Computed values

With WC, we obtain for NaLiZnSe2 [P3m1] a volume of 20.7 Å3/atom. Calculations on Be4SO3 [Amm2] ((001) plane strained biaxially by -2%) with r2SCAN yield an a-axis lattice constant of 2.837 Å, a b of 6.552 Å, a cell length c of 7.428 Å, a mass density of 2.793 g/cm³, an average nearest-neighbour interatomic distance of 1.674 Å and a minimum distance from Be to its nearest neighbors of 1.586 Å. Calculations on CuMn2InS4 [I-42m] with HSE06 yield a lowest optical-branch frequency at the BZ center (negative for an imaginary mode) of 77.08 1/cm. In the lab, SiP (Cmc21) shows a band gap of 1.71 eV. Calculations on SiP [R3m] with rev-vdW-DF2 yield a calculated smallest valence-to-conduction band gap at the same k-point of 1.988 eV. With PBEsol, we obtain for LiSrAs [P4/nmm] a directionally averaged hole effective mass (harmonic mean) of 0.253 m₀, a Voigt–Reuss–Hill shear modulus of 30.64 GPa, a Hill Young's modulus EH of 74.15 GPa, an elastic constant C11 of 92.60 GPa and an elastic constant C12 of 16.49 GPa. With r2SCAN, we obtain for Mg7Ga [Fm-3m] an EPC constant λ of 0.411 and an electronic mean free path ℓ at 300 K of 13.39 nm. Calculations on PtMg2 [Fm-3m] with LDA yield a highest Γ-point phonon frequency of the simulation cell of 315.4 1/cm. With PET-OMat-S (machine-learned potential), we obtain for Li5Ag3 [Cmmm] (remark: doubtful: it relaxed to a cell whose proportions differ from the given one's by over 8%; without LO-TO splitting) a maximum zone-center phonon frequency (no LO-TO splitting) of 387 1/cm. Experimentally, CuInTe2 (I-42d) has a thermal conductivity of 6.2 W/(m K) (295 K). With r2SCAN, we obtain for CuInTe2 [Pmn21] a lowest optical-branch frequency at the BZ center (negative for an imaginary mode) of 40.45 1/cm, an orientation-averaged phonon thermal conductivity at 300 K of 4.844 W/m-K and an average lattice thermal conductivity of the isotopically pure crystal at 300 K of 4.881 W/m-K. Calculations on CdSb2 [Pna21] with PBEsol (remark: doubtful) yield a static k value of 15.9. Calculations on BaPb3O4 [I4mm] (+1.5% uniaxial deformation along [100]) with r2SCAN yield a static k value of 17.4. Calculations on alpha-CaF2 (+2% axial strain along [110] at fixed cross-section) with SevenNet-l3i5 (machine-learned potential) yield a strain energy of 2.082 meV atom⁻¹ and a uniaxial stress (+ tensile, − compressive) of 2.335 GPa. Calculations on Ni7Al [I4/mmm] ((100) plane strained biaxially by -1.5%) with PBEsol+DMFT yield a maximum dynamically screened moment of a d shell in the paramagnetic state of 0.276 μB, a max. instantaneous d moment of 1.039 μB and an effective mass enhancement of 1.936. With HSE06, we obtain for CdZn2STe2 [I-4m2] (+3% uniaxial strain along [001], other dimensions held) a lowest optical-branch frequency at the BZ center (negative for an imaginary mode) of 43.47 1/cm. Calculations on AsSeCl [C2/m] (at a pressure of 2 GPa) with DD-PBE0 yield a calculated Eg of 1.47 eV. Calculations on MgZn2S2Se [I-4m2] with SOGGA yield a lowest optical-branch frequency at the BZ center (negative for an imaginary mode) of 71.37 1/cm, a mean clamped-ion dielectric constant of 5.739 and a directionally averaged long-wavelength refractive index of 2.396.